PbAlO(BO3) (space group Pnma) / rev-vdW-DF2 / calculated smallest direct gap: 2.95 eV
filled skutterudite CeRu4Sb12 / GGA-PBEsol (remark: in its own antiferromagnetic order) / net magnetic moment μ: 0.00 Bohr magnetons per atom
KB3O5 (space group P21/c) / PET-OMat (a learned potential that was trained on PBE), at its own relaxed structure and not DFT's / V/N: 12.6 Å³ per atom
ordoñezite (zinc antimonate) / r2SCAN0 / calculated smallest direct gap: 4.33 eV [measured: band gap 3.38 eV (tri-rutile, single crystal, optical absorption)]